Computed values

Formula, Symmetry, System, Functional, Result, measured
pyrite-type CdSe2, Pa-3, +1% biaxial strain in the (001) plane, PBE, hole mass (harmonic mean over directions) 0.417 m_e, -
orthorhombic Sn3SSe2, Immm, -, r²SCAN, energy of formation -0.40 eV/atom, -
L10 NiFe, P4/mmm, initial space group P4/mmm, EAM (force field), volume 10.3 Å³/atom, volume = 11.49 Å³/atom (diffraction)
InS (indium monosulfide), -, freestanding sheet, PBEsol, ionization energy 6.40 eV, -
rhombohedral BaAl2ZrO6, R32, -, vdW-DF, mean electron mass 1.61 m_e, -
rhombohedral CuMnO3, R-3, -, PBE+U, largest spin moment on one atom 3.370 μB, -
Ge2SSe, P4/mmm, -, LDA, shear modulus (Hill average) 53.12 GPa; Young's modulus (Hill average) 128.3 GPa; elastic constant C11 141.0 GPa; elastic constant C12 70.68 GPa; elastic constant C13 7.82 GPa; elastic constant C33 205.0 GPa, -
hexagonal Sc2AgSiN4, P-6m2, -, PBEsol, energy of formation -0.87 eV/atom, -
ilmenite-type ZnTiO3, R-3, -, PBE, static permittivity 27.9, static permittivity = 20 (at 1 MHz)
tetragonal Li2LuCl5, I4/m, -, LDA, density 3.570 g/cm³; mean distance to the nearest neighbour 2.349 Å; lattice constant a 8.068 Å; lattice constant c 5.231 Å; mean distance from the Lu site to its 6 nearest neighbours 2.561 Å, -
SnI4, P-43m, -, HSE06, calculated band gap 1.84 eV, "SnI4 (Pa-3): optical gap = 2.6 eV (film, UV-vis absorption)"
trigonal ordered Sn0.5Ge0.5, P-3m1, -, PBEsol, transverse speed of sound in a polycrystal 1.950 km/s; elastic Debye temperature 212.3 K, -